Simulation summary

Formula & Symmetry & Case & Method & Result & observed \\
\hline
rubidium aluminate (RbAlO$_{2}$) & I-42d & - & r2SCAN & lattice parameter a 5.603 angstrom; cell length c 7.878 angstrom; ρ$_{calc}$ 3.879 g/cm3; mean nearest-neighbour (NN) spacing 2.057 angstrom; mean separation ⟨d⟩ between rubidium and its 4 closest neighbors 2.959 angstrom & - \\
HfFeGa$_{5}$ intermetallic & P4/mmm & -2.4% uniaxial strain along [100] & r2SCAN & V/N 15.5 Å³/atom & - \\
scheelite-type strontium molybdate & - & +0.75% biaxial strain in the (001) plane & r2SCAN & lattice strain perpendicular to the (001) planes -0.632 % & - \\
VRh intermetallic & Pmma & - & r2SCAN & V/N 13.4 Å³/atom & VRh (P4/mmm): volume 13.58 Å³/atom (diffraction) \\
lead mercury sulfide (PbHgS$_{2}$) & Pmc2$_{1}$ & - & r2SCAN+rVV10 & effective mass of electrons 0.44 m₀ & - \\
B3N2P & I-4m2 & -1.5% biaxial strain in the (110) plane & PBEsol & V/N 7.4 Å³/atom & - \\
CaPdAu$_{6}$ intermetallic & I4/mmm & - & PET-MAD-S 1.6 (machine-learned potential) & lowest optical phonon frequency at Γ (imaginary shown as negative) 50.86 1/cm & - \\
Al$_{3}$AsSb$_{2}$ & I-4m2 & - & HSE06 & calculated E$_{gap}$ 1.62 eV & - \\